Computed values

When calcium indate (CaIn₂O₄) (P2₁/m) is calculated with MACE-MPA-0 (machine-learned potential), the lowest optical phonon frequency at Γ (imaginary shown as negative) is 82.03 cm-1. When In₃AlP₃As (R3m) is calculated with DFT (r2SCAN), the lowest optical phonon frequency at Γ (imaginary shown as negative) is 64.76 cm-1, the relative permittivity ε_r (electronic contribution, averaged over directions) is 9.377, the isotropic average of the lattice thermal conductivity tensor at 300 K is 25.47 W/mK, the phonon thermal conductivity κ_ph in the plane normal to c at 300 K is 24.03 W/mK, the κ_L,c(300 K) is 28.35 W/mK and the Tr(κ_L)/3 at 300 K with zero isotopic mass variance is 25.57 W/mK. When lanthanum tantalate (LaTaO₄) (Cmc2₁) ((010) biaxial strain, ε = -3.6%) is calculated with DFT (r2SCAN), the lowest optical phonon frequency at Γ (imaginary shown as negative) is 49.98 cm-1, the relative permittivity ε_r (electronic contribution, averaged over directions) is 4.661 and the orientationally averaged refractive index in the long-wavelength limit is 2.159. As measured, unstrained LaTaO4 (monoclinic P21/c) has an electronic permittivity of 4.63 (ceramic, 300 K, infrared reflectivity fit). When Hf4NbMoC6 (C2/m) is calculated with DFT (PBEsol), the lowest optical phonon frequency at Γ (imaginary shown as negative) is 110.8 cm-1. We ran PET-OMAD-S (machine-learned potential) on Lu₁₀CuAu (I4/mmm) ([001] axis strained uniaxially by +1.2%) and found that its lowest optical phonon frequency at Γ (imaginary shown as negative) is 44.12 cm-1. When LaPtAs (I41md) (+3% biaxial strain in the (110) plane, other dimensions held) is calculated with hybrid DFT (HSE06), the lowest optical phonon frequency at Γ (imaginary shown as negative) is 38.16 cm-1. We ran PET-OMat-S (machine-learned potential) on CaSnSSe (Pmm2) and found that its lowest optical phonon frequency at Γ (imaginary shown as negative) is 51.11 cm-1. We ran DFT (r2SCAN) on TaFeIrZn (F4̄3m) and found that its lowest optical phonon frequency at Γ (imaginary shown as negative) is 174.5 cm-1. We ran DFT (r2SCAN) on Zn₆TeS₄Se (Cm) and found that its lowest optical phonon frequency at Γ (imaginary shown as negative) is 61.20 cm-1, its relative permittivity ε_r (electronic contribution, averaged over directions) is 5.981 and its orientationally averaged refractive index in the long-wavelength limit is 2.446. When MoPtNi2 (I-4m2) is calculated with MACE-MPA-0 (machine-learned potential), the lowest optical phonon frequency at Γ (imaginary shown as negative) is 145.7 cm-1. We ran hybrid DFT (HSE06) on MgScZnNi (F4̄3m) and found that its lowest optical phonon frequency at Γ (imaginary shown as negative) is 88.90 cm-1. We ran DFT (PBEsol) on Cd3ZnS4 (P-43m) (at 6 GPa) and found that its lowest optical phonon frequency at Γ (imaginary shown as negative) is 37.47 cm-1, its isotropic average of the lattice thermal conductivity tensor at 300 K is 4.245 W/mK and its Tr(κ_L)/3 at 300 K with zero isotopic mass variance is 4.344 W/mK.